Calculated properties

Within GGA-PBE, trimanganese tetraoxide [No. 141] is found to have a calculated VBM–CBM gap of 0.88 eV.
Within GGA-PBE, MgZrN2 [No. 141] is found to have a calculated VBM–CBM gap of 0.62 eV.
Zr2N2Se [P63/mmc] was studied in DD-RSH-CAM with spin-orbit coupling, where its calculated VBM–CBM gap equals 1.18 eV.
BaMg2P2 [No. 164] was studied in HSEsol, where its calculated VBM–CBM gap equals 1.72 eV.
Within r²SCAN, Na2AuTl [Cmcm] (no spin) is found to have a calculated VBM–CBM gap of 0.00 eV.
strontium manganite [No. 15] was studied in r²SCAN+U, where its calculated VBM–CBM gap equals 2.83 eV. Experimentally, SrMnO3 (4H hexagonal perovskite, P63/mmc) has a band gap of 2.5 eV (film, UV-Vis transmission).
Within HSE, Si(NH3)H4 [No. 160] is found to have a calculated VBM–CBM gap of 6.28 eV.
BiAs3Te6 [Cm] was studied in HSE, where its calculated VBM–CBM gap equals 0.83 eV.
Within r²SCAN, LiIrGe [No. 129] is found to have a calculated VBM–CBM gap of 0.00 eV.
LiTlCl4 [No. 12] was studied in HSE, where its calculated VBM–CBM gap equals 3.25 eV.
Tl2PbCdSe4 [No. 5] was studied in HSE, where its calculated VBM–CBM gap equals 0.72 eV.
YFe2Co2 [I4/mmm] was studied in GGA-PBE, where its calculated VBM–CBM gap equals 0.00 eV.